Computed values

MoSc3O6 (space group R-3, rhombohedral) by r2SCAN+U → lowest optical vibration at Γ 140 cm⁻¹
Cd5MgCa2BaAsP5 (space group Cm, monoclinic) by r2SCAN, averaged at 300 K, over all directions → mean hole mass 0.49 mₑ
SnBaTl2Te4 (space group P-421c, tetragonal) by r2SCAN+rVV10 → energy above competing phases -3 meV/atom
Zr3C2Bi (space group P63/mmc, hexagonal) by r²SCAN → bulk modulus 147 GPa
HfCs2O3 (space group Cmce, orthorhombic), (001) face by r²SCAN → surface energy 0.26 J/m2
Zn3Sb2Se6 (space group I-43m, cubic) by r²SCAN → net moment 0.00 μB/atom
indium(II) sulfide (space group R3m, rhombohedral) by r²SCAN → volume 24.8 Å³/atom; vs experimental value: InS (Pnnm): volume 23.29 Å³/atom (diffraction)
CaSb2Te4 (space group R-3m, rhombohedral) by derived from AMSET without the carriers' screening of phonons (r2SCAN's bands fitted to HSE06's, with spin-orbit coupling), and from the phonons' Boltzmann equation (r2SCAN+rVV10) → peak figure of merit with electrons at 600 K for the lattice scaled from 300 K 0.21
CuLu2KO4 (space group P-3m1, trigonal) by HSE → calculated band gap 3.98 eV
VLi3Cs2O4 (space group Ibam, orthorhombic) by r2SCAN+U → volume 15.2 Å³/atom
HgCd2BeTe4 (space group I-42m) by full matrix elements in PBEsol, on HSE06's bands → hole mobility from full matrix elements 110 cm²/(V s)
Hf2B2N (space group R-3m, rhombohedral) by GGA-PBEsol → shear modulus 215 GPa, Young's modulus 508 GPa
ZrCs3TeBr5 (space group Cmmm, orthorhombic) by r2SCAN+rVV10 → density 4.13 g/cm³, energy above competing phases 70 meV/atom, cohesive energy 3.60 eV/atom
BiLa2O2 (space group Cmcm, orthorhombic) by r²SCAN → volume 23.7 Å³/atom
Ta2NiAl3 (space group R-3m), (02-21) surface, no spin by r²SCAN → work function 4.40 eV
CsSb3O8 (space group P-3m1), carriers: electrons by full matrix elements in PBEsol, on HSE06's bands → electron mobility from full matrix elements 41 cm²/(V s)
barium triselenide (space group P-421m, tetragonal) by Boltzmann equation in r2SCAN+rVV10 → share of the lattice thermal conductivity that is tunnelling between modes in r2SCAN with dispersion forces at 300 K 7.00 %, ratio of the best direction's lattice thermal conductivity to the worst's at 300 K by the Boltzmann equation in r2SCAN 1.05, lattice thermal conductivity in its worst direction at 300 K by the Boltzmann equation in r2SCAN 1.28 W/(m K), mean width of the phonons, as a share of their frequency, in r2SCAN with dispersion forces at 300 K 2.9 %, mean lattice thermal conductivity at 300 K by the Boltzmann equation in r2SCAN 1.33 W/(m K); vs experimental value: thermal conductivity 1.07 W/(m K) (polycrystal, 295 K, total thermal conductivity of a semiconductor)
VMgO2 (space group P4/mmm, tetragonal), temperature: 300 by Boltzmann equation in PET-OMat, on a structure that the potential relaxed and DFT didn't → share of the lattice thermal conductivity that is tunnelling between modes at 300 K by the Boltzmann equation in a learned potential 1.02 %, share of the heat-carrying phonons' scattering that is by four-phonon collisions at 300 K by the Boltzmann equation in a learned potential 12.7 %, free path beyond which half of the heat is carried at 300 K by the Boltzmann equation in a learned potential 28.9 nm, lattice thermal conductivity along a at 300 K by the Boltzmann equation in a learned potential 27.31 W/(m K), lattice thermal conductivity along b at 300 K by the Boltzmann equation in a learned potential 27.31 W/(m K), lattice thermal conductivity along c at 300 K by the Boltzmann equation in a learned potential 23.46 W/(m K)
WS2 (space group P-62c), gap: HSE06, wavelength: 589, thickness: 500 by r2SCAN+rVV10 with independent particles and HSE06's gap → spread of the onset of absorption between polarisations 0.78 eV, absorption coefficient at 589 nm 0.00 per μm, limiting solar efficiency of a film 500 nm thick 9.9 %, electronic permittivity by independent particles 10.13; vs experimental value: WS2 (3R, R3m): electronic permittivity 19 (in the basal plane, 298 K, derived from reflectance at 0.83 um)
4H-SiC (space group P63mc) by r2SCAN+rVV10 → shear modulus 202 GPa, Young's modulus 469 GPa; vs experimental value: Young's modulus 480 GPa (4H, single crystal, 298 K, p-type layer, doubly-clamped beams, resonant beam frequency); SiC (phase not stated): shear modulus 190 GPa (typical value)
Mg3Si(BO3)2(CO3)2 (space group R-3) by HSE → calculated least direct gap 7.25 eV
CaBeGe (space group P-6m2) by r²SCAN → energy of formation -0.48 eV/atom
WSiO5 (space group Pnma, orthorhombic) by r²SCAN → net moment 0.00 μB/atom
ScLaP2O2N4 (space group C2/c, monoclinic) by HSE → energy of formation -1.75 eV/atom
TaMg2LiN3F (space group Amm2, orthorhombic) by r²SCAN (remark: without LO-TO splitting) → top optical phonon 643 cm-1
TiPbTeO6 (space group Pna21, orthorhombic) by r²SCAN → energy of formation -1.91 eV/atom
ReBO4 (space group I41/amd, tetragonal) by r²SCAN → net moment 0.00 μB/atom
Pd19Pt2Au6O30 (space group C2/m) by r²SCAN → calculated band gap 0.00 eV
AgMgBeAlTe4 (space group I-4) by r2SCAN+rVV10 → density 4.90 g/cm³, energy above competing phases 16 meV/atom, cohesive energy 3.38 eV/atom
RhMnO4 (space group P21/c, monoclinic) by r2SCAN+U → volume 9.8 Å³/atom
InBP2 (space group I-42d, tetragonal), temperature: 300, bands: hse06, carriers: holes, doping: 19 by strained cells' levels (r2SCAN, without spin-orbit coupling) → holes' deformation potential 2.4 eV
Ga2Ba3Ge4 (space group P31m, trigonal) by r²SCAN → volume 27.9 Å³/atom